Benchmark for C2H2AgN7O4 (P212121)

Volume: measured: 11.46 Å³/atom (173 K, diffraction) | calculated: r²SCAN+rVV10 10.99 Å³/atom